Simulation summary

Calculations on alpha-LiBO₂ ((001) biaxial strain, ε = -1%) with r²SCAN yield a unit-cell parameter a of 5.770 Å, a unit-cell parameter b of 4.314 Å, a unit-cell parameter c of 6.431 Å, a mass density of 2.254 g/cm3, an average distance from each atom to its closest neighbor of 1.491 Å and a minimum first-shell coordination distance d_min of Li of 1.922 Å. When LiBO2 (monoclinic, infinite BO2 chains, P21/c) is measured, a = 5.853, b = 4.346 Å (single crystal, P2_1/c setting, single-crystal XRD, on the paper's own axes). When unstrained LiBO2 (P21/c) is measured, the density is 2.18 g/cm³.

With Stillinger-Weber (force field), we obtain for the cadmium zinc sulfide CdZn₅S₆ [#156] a bulk modulus B of 78 GPa.

Calculations on Hg3Zn3S5Se [P3m1] with Stillinger-Weber (force field) (remark: without LO-TO splitting) yield a highest Γ-point phonon frequency of 447 cm⁻¹.

Calculations on the copper iron nickel oxide CuFeNi₄O₈ [#216] with PBE+U yield a magnetic moment of 0.1 μB per atom.